Simulation summary

compound, symmetry, system, theory, remark, result, experimental value
Cs4CrTe4, I-42m, "(110) surface, 5.3 Å film", BEEF-vdW, -, ionization potential (IP) 3.61 eV, -
LaPdGe2Si, I4mm, -, rev-vdW-DF2, -, cell volume per atom 20.2 Å³/atom, -
Pb4Ge2TeSe5, C2/m, -, r2SCAN0, -, calculated E_gap 1.28 eV, -
Ti2HgCl4, P-1, "S_Cl (site 2 of 2), 1 of 16 replaced", HISS, "doubtful: the cells may be in different spin or electronic states, so their differences needn't come from the stated change", calculated maximum gap around the Fermi energy 1.662 eV; calculated HOMO-LUMO gap 1.662 eV, -
UBC, Cmcm, "(100) facet, 5.4 Å thick film", SG4, doubtful: it includes the strain energy of another functional's geometry, surface energy σ 3.09 J/m², -
Cu2RhSe4, P2/m, "(001) facet, 17.1 Å thick film", DFT-HSE06, -, calculated E_gap 0.00 eV, -
Tl2GeSe3, P-1, "B_Ge, 1 of 6 replaced", vdW-DF-C09, -, calculated maximum gap around the Fermi energy 1.043 eV; calculated HOMO-LUMO gap 0.000 eV, "undoped Tl2GeSe3 (triclinic, P-1): band gap 1.7 eV"
Cs2GeF2Cl4, I4/mmm, "Ga_Ge, 1 of 4 replaced", r2SCAN+rVV10, -, energy of substitution 0.88 eV, -
Hf2TaNbCr2N6, C2, -, HISS, -, net magnetic moment μ 0.49 Bohr magnetons per atom, -
Ag2In, Cmcm, -, DFT (LDA), -, DOS near E_F (about ±0.2 eV) 0.276 states/eV per atom, -
Ti3NbCo4Cu2, Amm2, -, DFT-PBEsol, -, enthalpy of formation -0.21 eV atom⁻¹, -
CeFe2P2, I4/mmm, -, DFT-r2SCAN, -, cell volume per atom 14.7 Å³/atom, -
Zr4NiGe, I422, "(100) facet, 6.5 Å thick film", DFT-r2SCAN, -, work function φ 2.96 eV, -
YAg8Al4, C2/m, -, optB88-vdW, -, DOS near E_F (about ±0.4 eV) 0.343 states/eV per atom, -
LaAuAs, P6_3/mmc, "Si_As, 1 of 8 replaced", mBEEF, doubtful: it includes the strain energy of another functional's geometry, energy of substitution 0.37 eV, -
KTaO3, Pm-3m, -, optB88-vdW, -, calculated maximum gap around the Fermi energy 2.192 eV; calculated HOMO-LUMO gap 2.192 eV, "band gap 3.5 eV (powder, diffuse reflectance)"
Mg3BN3, P63/m, "(0001) surface, 11.2 Å film", sX-LDA, -, ionization potential (IP) 5.53 eV, -
Co5NiSe8, I-4m2, "neutral Se vacancy (next to 4 Co), 28-atom cell, from the pure elements", N12, doubtful: it includes the strain energy of another functional's geometry, defect formation energy 2.90 eV, -
Fe7Rh, Im-3m, "Fe_Rh[0], supercell of 32 atoms", OFR2, -, DOS near E_F (about ±0.4 eV) 0.951 states/eV per atom; DOS spin polarization near E_F -8.84 %; net spin magnetic moment per cell 76.21 μ_B; largest single-site spin moment (m_max) 2.664 μ_B, -
PdAu2Zn6, C2/m, "(001) facet, 7.8 Å thick film", HISS, -, calculated E_gap 0.00 eV, -
BaCuBiTe3, P2_1/m, "(010) facet, 13.2 Å thick film", DFT-HSE06, -, electron affinity 3.38 eV, -
Cd4Pt4Si3Ge, Pm, -, WC, -, DOS near E_F (about ±0.4 eV) 0.321 states/eV per atom, -
Ru2CoPtAl4, Cmmm, "neutral Ru vacancy, 32-atom cell, from the pure elements", DFT-PBEsol, -, defect formation energy 2.00 eV, -
wurtzstannite Cu2ZnSnS4, -, "Ag_Zn, 1 of 4 replaced", DFT-r2SCAN, -, lattice parameter a 7.628 Å; cell parameter along the b axis 6.637 Å; cell parameter along the c axis 6.339 Å; mean distance between the dopant and its 4 nearest neighbours 2.506 Å; relative change in mean atomic volume 1.159 %, -
Ba2IrAgN, P4/mmm, "B_N, 1 of 6 replaced", DFT (LDA), -, DOS near E_F (about ±0.4 eV) 0.414 states/eV per atom, -
NaScAsPO7, P1, -, DFT (LDA), doubtful: it includes the strain energy of another functional's geometry, enthalpy of mixing ΔH_mix from the C2 end members NaScAs2O7 and NaScP2O7 1.850 meV/atom, -
Cs2PdTeO6, P-3m1, "(11-20) facet, 12.8 Å thick film", DFT-r2SCAN, -, surface energy σ 0.29 J/m², -
Ca3Mg4, P6_3/m, -, rMS-RPBEl, -, calculated E_gap 0.00 eV, -
SrCo4O8, R-3m, "Co_i[0], 26-atom cell, chemical potentials of the pure elements", AM05, doubtful: it includes the strain energy of another functional's geometry, defect formation energy 1.43 eV, -
TaNi2Al, Fm-3m, -, DFT-r2SCAN, -, calculated E_gap 0.00 eV, "band gap 0 eV (Heusler, a metal, no gap)"
ErSF, P4/nmm, "(100) facet, 3.7 Å thick film", DFT-PBEsol, not the ground state, electron affinity 5.96 eV, -
O3-CoO2, -, "sheet, 4L", r2SCAN+D3(BJ), -, mean nearest-neighbour (NN) spacing 1.852 Å; separation of the outermost nuclei along the surface normal 15.10 Å; average layer spacing d_avg 4.413 Å, -